Simulation summary

Ag2CO3 (P21/m), -1.5% biaxial strain in the (010) plane by DFT-LDA → computed band gap 0.35 eV; vs measured: Ag2CO3 (P21/m): optical gap = 2.36 eV (from a Tauc plot for an indirect gap, at an unstated temperature, by diffuse reflectance, on a powder)
WC-type VN by DFT (PBEsol) → elastic Debye temperature 1067 K; vs measured: VN (B1, Fm-3m): Debye temperature = 420 K (calorimetric, computed per mole of metal atoms, not per mole of all atoms, low-temperature specific heat)
MnCoZn₄ intermetallic (P4/mmm), -3% uniaxial strain along [100] by r2SCAN meta-GGA (remark: doubtful; without LO-TO splitting) → highest zone-center phonon 236 cm⁻¹
Ba₂ScAsS₆ (Fm3̄m) by DFT (PBEsol) → density of states within about 0.4 eV of the Fermi level 0.579 states/eV per atom, shear modulus (Hill average) 34.59 GPa, Young's modulus (Hill average) 87.15 GPa, elastic constant C11 121.1 GPa, elastic constant C12 30.12 GPa, elastic constant C44 28.77 GPa
Na₂In₂Se₃Te (C2) by HSE06 hybrid DFT → highest zone-centre vibration of the computed cell 210.0 cm⁻¹
Ga₂AlN₂P (P3m1), +2% biaxial strain in the (11-20) plane by mTASK → density of states within about 0.2 eV of the Fermi level 0.040 states/eV per atom
Sr₆Ir₃ZnCd₂ intermetallic (Cm) by MACE-MPA-0 (machine-learned potential) → volume 35.2 Å³ per atom
MgCoGa (I4mm) by DFT (PBEsol) → density of states within about 0.2 eV of the Fermi level 0.495 states/eV per atom, mean Fermi velocity 3.980 10⁵ m/s, spin polarisation near the Fermi level 23.38 %, shear modulus (Hill average) 56.49 GPa, Young's modulus (Hill average) 139.9 GPa, elastic constant C11 148.6 GPa
NaAl2S3I (Cm), -2.25% biaxial strain in the (001) plane by HSE06 hybrid DFT → computed band gap 3.46 eV
Zn₃SSe₂ (P3m1) by MACE-MPA-0 (machine-learned potential) → formation energy -0.74 eV per atom
Au₂AgNiIn₂ intermetallic (C2) by r2SCAN meta-GGA (remark: without LO-TO splitting) → highest zone-center phonon 218 cm⁻¹
cesium cadmium arsenide (CsCd₄As₃) (P4/mmm) by MS0 → volume 28.0 Å³ per atom; vs measured: volume = 27.29 Å³/atom (200 K, diffraction)
strontium calcium selenide (Sr₃CaSe₈) (P2), +0.8% uniaxial strain along [001] by PET-MAD-S 1.6+D3(BJ) (machine-learned potential) → lowest optical phonon at the zone centre (negative if imaginary) 51.60 cm⁻¹
cesium rubidium copper phosphide (Cs₃RbCu₂P₂) (Pm) by r²SCAN+D4+SOC → computed band gap 0.93 eV
potassium iridium selenide (KIrSe₂) (P3̄m1) by optB88-vdW → lowest optical phonon at the zone centre (negative if imaginary) 101.9 cm⁻¹
barium strontium lanthanum oxide (Ba₂SrLa₄O₉) (R3) by r2SCAN meta-GGA → static dielectric constant 32.0
chromium germanide (CrGe₄) (Im3̄m) by DFT (PBEsol) → elastic constant C44 67.33 GPa, largest spin moment on one atom 1.422 μB, Poisson's ratio (Hill average) 0.269, longitudinal speed of sound in a polycrystal 5.006 km/s, transverse speed of sound in a polycrystal 2.815 km/s, elastic Debye temperature 357.8 K
CaAuAl intermetallic (P4/nmm) by r2SCAN meta-GGA → volume 22.1 Å³ per atom
ScAl₂CNO (R3̄m) by r²SCAN+rVV10 → computed band gap 0.45 eV
NbZrCN (R3m) by HSE06 hybrid DFT → volume 11.5 Å³ per atom
lanthanum zirconium arsenide (LaZrAs₂) (R3̄m) by r²SCAN+rVV10 → volume 24.1 Å³ per atom
Na₂LaBiSeS₃ (Pm) by r2SCAN meta-GGA → density 4.633 g/cm³, mean distance to the nearest neighbour 2.886 Å, lattice constant a 7.173 Å, lattice constant b 4.176 Å, lattice constant c 7.217 Å, β of the conventional cell 109.4 °
Ti₃Mo₂Cu intermetallic (P4/mmm) by DFT (PBEsol) → formation energy -0.11 eV per atom
1T-NbSe₂, +1.5% uniaxial strain along [1-100] by HSE06+D3(BJ) → density of states within about 0.2 eV of the Fermi level 0.436 states/eV per atom, mean Fermi velocity 6.147 10⁵ m/s, energy relative to the unstrained cell 2.298 meV/atom, uniaxial stress, positive in tension 2.189 GPa